Crystal & Symmetry & System & Functional & Remark & Result & expt. \\
\hline
BiGaO3(010) surface & #54 & - & HSE06, as a correction to r2SCAN+rVV10 & about 1.9 eV more on a face of like energy & IP (HSE06) 5.33 eV; E_vac − E_CBM (HSE06, most stable face) 2.20 eV & - \\
SrYScTe4 & P2/m & (111) surface & HSE06, as a correction to r2SCAN+rVV10 & - & IP (HSE06) 4.88 eV; HSE06 electron affinity 4.06 eV & - \\
4H-tin disulfide(0001) surface & #186 & - & HSE06, as a correction to r2SCAN+rVV10 & - & IP (HSE06) 7.21 eV; HSE06 electron affinity 5.22 eV & SnS2 (P-3m1): ionisation energy = 6.54 eV, electron affinity = 4.2 eV \\
HgCd2Se2S & Cmc21 & (110) surface & HSE06, as a correction to r2SCAN+rVV10 & - & IP (HSE06) 6.12 eV; E_vac − E_CBM (HSE06, most stable face) 4.92 eV & - \\
zinc telluride(110) surface & #216 & - & HSE06, as a correction to r2SCAN+rVV10 & - & IP (HSE06) 5.64 eV; E_vac − E_CBM (HSE06, most stable face) 3.34 eV & ionisation energy = 5.76 eV ((110) face); ZnTe (F-43m): electron affinity = 3.53 eV \\
CsMg4P3(001) surface & #123 & - & HSE06, as a correction to r2SCAN+rVV10 & - & IP (HSE06) 2.73 eV; HSE06 electron affinity 0.70 eV & - \\
BaGdCl5(111) surface & #15 & - & HSE06, as a correction to r2SCAN+rVV10 & about 1.2 eV less on a face of like energy & IP (HSE06) 8.16 eV; E_vac − E_CBM (HSE06, most stable face) 2.93 eV & - \\
Sr2SiS4(10-1) surface & #11 & - & HSE06, as a correction to r2SCAN & about 0.7 eV more on a face of like energy & IP (HSE06) 5.06 eV; HSE06 electron affinity 1.09 eV & - \\